formula & symmetry & theory & result & measured \\
\hline
wurtzite MgTe & - & DFT-HSE06 & computed E$_g$^dir 3.37 eV & band gap 3.49 eV (β, wurtzite, direct) \\
trigonal Li$_6$O$_2$(O$_2$) & P$\bar{3}$m1 & DFT-r2SCAN & computed E$_g$^dir 4.06 eV & - \\
SnGeS3 & Pnma & DFT-HSE06 & computed E$_g$^dir 1.68 eV; computed band-gap energy (incl. SOC) 1.41 eV & SnGeS3 (monoclinic): band gap 2.23 eV; SnGeS3 (P21/c): band gap 2.23 eV \\
monoclinic BaSrCu$_2$S$_3$ & P2$_1$ & DFT-HSE06 & computed E$_g$^dir 1.83 eV; density 4.77 g/cm3 & - \\
monoclinic KNa$_2$AcBi$_2$Se$_6$ & C2/m & DFT-HSE06 & computed E$_g$^dir 2.84 eV & - \\
Zn3O2Te & Cc & r²SCAN+rVV10 & computed E$_g$^dir 0.57 eV & - \\
ScInN2 & P-3m1 & DFT-r2SCAN & computed E$_g$^dir 0.97 eV & - \\
trigonal HgGa$_2$S$_2$ & P$\bar{3}$m1 & r²SCAN+rVV10 & computed E$_g$^dir 1.18 eV & - \\
orthorhombic Li$_2$Hf$_2$IrPtAlSn & I2$_1$2$_1$2$_1$ & DFT-HSE06 & computed E$_g$^dir 2.03 eV; computed band-gap energy (incl. SOC) 1.62 eV & - \\
monoclinic FrWCl$_7$ & P2$_1$ & DFT-r2SCAN & computed E$_g$^dir 0.06 eV & - \\
orthorhombic Ge$_2$ON$_2$ & Cmc2$_1$ & DFT-HSE06 & computed E$_g$^dir 4.56 eV; computed band-gap energy (incl. SOC) 4.43 eV & - \\
CuSe & P21/c & DFT-HSE06 & computed E$_g$^dir 0.25 eV; computed band-gap energy (incl. SOC) 0.24 eV & - \\
orthorhombic C$_2$N$_2$Se$_2$ & P2$_1$2$_1$2$_1$ & DFT-HSE06 & computed E$_g$^dir 3.53 eV & - \\
CaBi(AsO4)Cl2 & P-1 & DFT-HSE06 & computed E$_g$^dir 4.85 eV & - \\
trigonal Te$_2$S$_5$ & P3$_1$21 & r²SCAN+rVV10 & computed E$_g$^dir 1.18 eV & - \\
orthorhombic AlSnAsO$_4$ & Pmc2$_1$ & r²SCAN+rVV10 & computed E$_g$^dir 1.71 eV & - \\
monoclinic SrCuZnF$_7$ & P2$_1$/c & DFT-HSE06 & computed E$_g$^dir 3.63 eV; density 4.53 g/cm3 & - \\
monoclinic NiSc$_2$O$_5$ & C2/m & DFT-HSE06 & computed E$_g$^dir 2.89 eV; density 4.51 g/cm3 & - \\
Be2SiO4 & P21/m & DFT-r2SCAN & computed E$_g$^dir 6.08 eV & Be2SiO4 (R-3): band gap 8.5 eV (single crystal, 300 K, estimate from VUV reflection and luminescence excitation spectra) \\
Cu2Zn2O3 & R-3m & DFT-r2SCAN & computed E$_g$^dir 0.35 eV & - \\
tetragonal Cs$_8$TeSe$_3$ & I4/mmm & DFT-HSE06 & computed E$_g$^dir 2.60 eV & - \\
triclinic GaAl$_3$O$_6$ & P$\bar{1}$ & DFT-HSE06 & computed E$_g$^dir 5.95 eV; density 4.27 g/cm3; energy relative to competing phases 11 meV per atom & GaAl3O6 (alloy, R-3c): band gap 7.88 eV (film, XPS energy-loss onset) \\
Cd3NiCr8S16 & Cmc21 & DFT-r2SCAN & computed E$_g$^dir 0.73 eV & - \\
Mn2MoO6 & P-1 & DFT-HSE06 & computed E$_g$^dir 3.18 eV; density 4.97 g/cm3 & - \\
triclinic YbMnSiO$_5$ & P$\bar{1}$ & DFT-HSE06 & computed E$_g$^dir 3.14 eV & - \\
CuNbO3(CO2) & P-3 & r²SCAN+rVV10 & computed E$_g$^dir 1.29 eV & - \\
orthorhombic YBiIn$_2$O$_6$ & Pbcm & r²SCAN+rVV10 & computed E$_g$^dir 3.40 eV & - \\
monoclinic CuAsO$_3$ & C2/m & DFT-HSE06 & computed E$_g$^dir 1.27 eV & - \\
ZnGaAlAs2Se & P3m1 & DFT-HSE06 & computed E$_g$^dir 1.84 eV; density 4.69 g/cm3; energy relative to competing phases 21 meV per atom & - \\
theta-Al$_2$O$_3$ & - & DFT-HSE06 & computed E$_g$^dir 6.88 eV & Al2O3 (sapphire, R-3c): band gap 9.0 eV \\
monoclinic AgCuSb$_2$Te$_2$S$_2$ & Pm & DFT-HSE06 & computed E$_g$^dir 1.31 eV; computed band-gap energy (incl. SOC) 1.05 eV & - \\
trigonal CdOI$_2$ & P$\bar{3}$ & r²SCAN+rVV10 & computed E$_g$^dir 2.66 eV & - \\